CoMoW [P3m1, #156] by optB88-vdW+SOC -> electronic DOS in a window of about ±0.2 eV centered on the Fermi energy 1.030 states/eV per atom, max. atomic spin moment m_s 0.964 μ_B, magnitude of the largest atomic orbital magnetic moment 0.083 μ_B
Mg4O9Ta2 [P-3c1, #165], P-3c1 site ordering, fraction of unlike pairs = 17% by HSE06@PBE -> calculated energy gap 3.98 eV
Sc3RuIr2Ga3 [P-62m], on the lattice of Sc3RuCo2Ga3 by DFT-LDA (remark: doubtful) -> electronic DOS in a window of about ±0.2 eV centered on the Fermi energy 0.762 states/eV per atom
Pt3Rh2 [R-3m, #166] by PET-OMat-S (machine-learned potential) -> elastic tensor component C44 56.17 GPa, Poisson's ratio (Voigt–Reuss–Hill average) 0.355, longitudinal wave velocity of the polycrystalline aggregate 4.420 km s⁻¹, transverse wave speed c_T in a polycrystalline solid 2.098 km s⁻¹, elastic Debye temperature θ_D 284.9 K
CdCl6In2Mg [R3, #146] by PET-OMAD-S (machine-learned potential) -> elastic tensor component C11 44.17 GPa, elastic tensor component C12 42.10 GPa, elastic tensor component C13 21.64 GPa, elastic tensor component C33 32.56 GPa, elastic tensor component C44 3.59 GPa
Cd3MgTe6Zn2 [P3m1, #156] by DFT (r2SCAN) -> B_0 42 GPa
AsW [P4/nmm, #129], at the lattice parameters of WSi by SCAN -> calculated energy gap 0.00 eV
CrMn2Pt [Fm-3m, #225] by DFT (PBEsol) (remark: doubtful) -> B_0 141 GPa
Cu4Ga3Sn3 [P3m1, #156] by MACE-MPA-0 (machine-learned potential) -> lowest Γ-point phonon frequency excluding acoustic modes (imaginary reported as negative) 40.36 cm^-1
GeSSeSn [P21/m, #11], +2% biaxial strain in (001), no Poisson relaxation by r²SCAN+rVV10 -> avg. NN distance r_NN 2.528 Å, shortest Ge–X distance (X in the first shell) 2.424 Å, longest center-to-vertex distance in the Ge coordination polyhedron 2.607 Å
C9H6FeO8 [P-1], at 0.5 GPa by r²SCAN+rVV10 -> volume per atom 10.8 Å³/atom [observed: C9H6FeO8 (P-1) at ambient pressure: volume 11.81 Å³/atom (100 K, diffraction)]
Bi2GeTe4 [R-3m, #166], under uniaxial strain of -2.4% in the [11-20] direction by TASK -> m_e* 0.20 m₀
AuHf4Pt3 [Pm, #6] by rMS-RPBEl -> volume per atom 18.7 Å³/atom
MoNb6Pd [I4/mmm, #139] by DFT (r2SCAN) -> volume per atom 17.3 Å³/atom
S2SeTeZr2 [Pm, #6] by r²SCAN+rVV10 -> volume per atom 25.8 Å³/atom
AlInO3 [R3c, #161], (0001) in-plane biaxial strain of -1% by SCAN -> calculated minimum vertical band gap 3.168 eV
AuBe5-type Ni5U, (001) in-plane biaxial strain of +3% by DFT (r2SCAN) (remark: without LO-TO splitting) -> top zone-centre optical mode 388 cm^-1
GeHf2NbSi2 [Cmmm, #65] by hybrid DFT (HSE06) (remark: doubtful) -> electronic DOS in a window of about ±0.2 eV centered on the Fermi energy 0.418 states/eV per atom
PbSnTi4 [P-6m2, #187] by LAK -> volume per atom 19.2 Å³/atom
Sc2MnIr3 [P-3m1] by PET-OMat-S (machine-learned potential) (remark: without LO-TO splitting) -> top zone-centre optical mode 278 cm^-1
BaSrO2 [P-6m2], +2% uniaxial strain along [11-20] by PET-MAD-S 1.6 (machine-learned potential) -> volume per atom 18.9 Å³/atom
dry ice (CO2) by DD-RSH-CAM -> calculated energy gap 12.68 eV
HgCd4Se5 [I-4] by TPSSh -> calculated energy gap 1.04 eV
Mo4Zr [I4/m, #87], at the lattice parameters of Ta4Zr by DFT (r2SCAN) -> electronic DOS in a window of about ±0.2 eV centered on the Fermi energy 0.647 states/eV per atom
CaMnF6 [P312] by DFT (PBEsol) -> lowest Γ-point phonon frequency excluding acoustic modes (imaginary reported as negative) 71.40 cm^-1
NaPbSb [P63mc, #186] by DFT-LDA (remark: doubtful: it relaxed to a cell whose proportions differ from the given one's by over 8%) -> volume per atom 30.0 Å³/atom
Pb [Im-3m, #229] by MEAM (force field) -> volume per atom 27.7 Å³/atom [observed: Pb (Fm-3m): volume 30.33 Å³/atom (diffraction)]
Ca2KPb2Rb3 [Pm, #6], +1.5% biaxial strain in (100), no Poisson relaxation by DFT (r2SCAN) -> avg. NN distance r_NN 3.569 Å, shortest Rb–X distance (X in the first shell) 3.988 Å, longest center-to-vertex distance in the Rb coordination polyhedron 4.822 Å
LiNbO2 [P63/mmc, #194], +3% [1-100] uniaxial strain, lateral dimensions fixed by hybrid DFT (HSE06) -> avg. NN distance r_NN 2.116 Å, shortest Nb–X distance (X in the first shell) 2.126 Å, longest center-to-vertex distance in the Nb coordination polyhedron 2.154 Å
C6H18AlCl3N2 [Pnma, #62], under uniaxial strain of +1% in the [100] direction by SCAN+rVV10 -> calculated minimum vertical band gap 6.495 eV
CoF6Ga [R-3, #148], under uniaxial strain of +1.5% in the [0001] direction by CHGNet 0.3.0 (machine-learned potential) -> strain energy per atom 0.345 meV per atom, uniaxial stress σ (positive in tension) 0.619 GPa
CdGeO6Te [P-31m, #162], (0001) in-plane biaxial strain of -1.5% by r²SCAN+D3(BJ) -> volume per atom 12.2 Å³/atom